Task: estimate the HSE result for Tl2Se (P-3m1, trigonal) (in the unit cell of In2Se).
Answer: calculated electronic band gap 0.00 eV

Task: estimate the DFT-LDA result for LaClAt2 (R3m, rhombohedral).
Answer: calculated electronic band gap 1.89 eV

Task: estimate the GGA-PBEsol result for Li2BaCrO4 (I-42m) (spins parallel).
Answer: calculated electronic band gap 0.81 eV

Q: What does HSE give for Ba2AcLaO4I2 (Cm, monoclinic)?
A: The calculated electronic band gap is 4.61 eV.

Q: What does HSE give for NaInCr2O8 (C2/m, monoclinic) (in the unit cell of NaGaCr2O8)?
A: The calculated electronic band gap is 3.84 eV.

Task: estimate the HSE result for HfSnPt2S8 (C2/m) (C2/m order with 33% unlike pairs).
Answer: calculated electronic band gap 1.66 eV

Task: estimate the vdW-DF2 result for CaFeNiSi2 (F222, orthorhombic).
Answer: calculated electronic band gap 0.00 eV

Task: estimate the GW (G0W0 from r2SCAN) result for C6H9FO4 (P212121).
Answer: calculated electronic band gap 8.01 eV

Q: What does N12-SX give for V2N (P42/mnm, tetragonal)?
A: The calculated electronic band gap is 0.00 eV.

Task: estimate the HSE result for Sc2Ti2PSb (I4mm).
Answer: calculated electronic band gap 0.00 eV

Q: What does rev-vdW-DF2 give for TiNbSnS6 (P-31c, trigonal)?
A: The calculated electronic band gap is 0.00 eV.

Q: What does HSE06+D3 give for C16H11BrO (P1, triclinic)?
A: The calculated electronic band gap is 3.17 eV.

Task: estimate the HSE result for Ge6SnTe8 (R-3, rhombohedral) (+1.5% [11-20]/[0001] shear strain).
Answer: calculated electronic band gap 0.23 eV

Q: What does HISS give for Ba2PdNiSb2 (P-6m2) (-1.2% biaxial strain in the (0001) plane)?
A: The calculated electronic band gap is 0.00 eV.

As measured, unstrained ZnSe (F-43m) has a band gap of 2.67 eV (300 K, direct).
Task: estimate the LC-ωPBE result for ZnSe (P63mc, hexagonal) (in the unit cell of ZnS).
Answer: calculated electronic band gap 7.69 eV

Q: What does HSE12s give for Mg4SiGeO8 (F-43m, cubic) (under biaxial strain of +0.75% in the (001) plane)?
A: The calculated electronic band gap is 6.31 eV.

Q: What does r²SCAN give for ZrTa5C4 (P3m1)?
A: The calculated electronic band gap is 0.00 eV.

Task: estimate the M08-SO result for PbHg3TeSe3 (Cm, monoclinic).
Answer: calculated electronic band gap 2.67 eV

In the lab, AgAlS2 (I-42d) shows a band gap of 3.19 eV (single crystal, 300 K, thermoreflectance).
Task: estimate the GGA-PBEsol result for AgAlS2 (P3m1, trigonal).
Answer: calculated electronic band gap 1.79 eV

Q: What does HSE give for VMoSiC3 (P3m1)?
A: The calculated electronic band gap is 0.00 eV.

Q: What does MN15-L give for Cd2Zn2Se3Te (C2, monoclinic)?
A: The calculated electronic band gap is 1.47 eV.

Q: What does GGA-PBEsol give for CaRuFeGe2 (I-4m2, tetragonal)?
A: The calculated electronic band gap is 0.00 eV.

Task: estimate the DFT-LDA result for CsSiS3 (P-1, triclinic).
Answer: calculated electronic band gap 2.13 eV

Q: What does LAK give for HfIr5Cd4 (P4/mmm, tetragonal)?
A: The calculated electronic band gap is 0.00 eV.

Q: What does HSE give for Cs2CdSi (Cmcm, orthorhombic)?
A: The calculated electronic band gap is 0.51 eV.

Q: What does r²SCAN give for Hf2Ag2ZnF14 (C2/m, monoclinic) (at a pressure of 2.5 GPa)?
A: The calculated electronic band gap is 0.43 eV.

Q: What does HSE06+D3 give for NaHO (P4/nmm, tetragonal)?
A: The calculated electronic band gap is 5.17 eV.

In the lab, TiO2 (Pbca) shows a band gap of 3.0 eV (brookite).
Q: What does SCAN give for brookite TiO2 (Pbca)?
A: The calculated electronic band gap is 2.68 eV.

Q: What does r²SCAN give for Nb2Co2SiGe (P-4m2, tetragonal) (uniaxial strain ε = -1.2% along [001])?
A: The calculated electronic band gap is 1.09 eV.

Measurements on N2 (Pa-3) find an optical gap of 8.5 eV (film, 6 K, VUV absorption).
Q: What does HSE06+D3 give for alpha-N (Pa-3, cubic)?
A: The calculated electronic band gap is 9.58 eV.

Q: What does r²SCAN give for Pt4Pd4Ga (I4/mmm, tetragonal)?
A: The calculated electronic band gap is 0.00 eV.

Task: estimate the HSE result for TiMo2Si3Ge3 (C2, monoclinic) (uniaxial strain ε = -1.2% along [010]).
Answer: calculated electronic band gap 0.00 eV